Calculated properties

| crystal | space group | case | experiment | functional | theoretical E$_{gap}$ [eV] |
|---|---|---|---|---|---|
| RuCoNiAl3 | P4mm | -1% biaxial strain in the (110) plane | - | HSE06 hybrid DFT | 0.0 |
| Lu$_2$C$_3$N$_6$ | R$\bar{3}$c | +1.6% uniaxial strain along [1-100] | - | RS-DDH | 6.3 |
| MgSbO$_2$F | P2$_1$/m | -1% uniaxial strain along [001] | - | HSE06 hybrid DFT | 4.4 |
| ordered Na$_{0.5}$Li$_{1.5}$O | P$\bar{4}$m2 | - | - | HSE06 hybrid DFT | 5.5 |
| SnZnSe2 | P63mc | - | - | HSE06 hybrid DFT | 0.7 |
| monoclinic Cu$_2$GeS$_3$ | - | +1% biaxial strain in the (010) plane | unstrained Cu2GeS3 (Cc): band gap 1.59 eV (exciton photoluminescence) | M06-SX | 1.5 |
| Ag$_2$Ga$_2$SSe$_3$ | C2 | +0.8% biaxial strain in the (001) plane | - | DD-r²SCANH | 1.8 |
| ScPdIn$_2$ | P4/mmm | - | - | r2SCAN meta-GGA | 0.0 |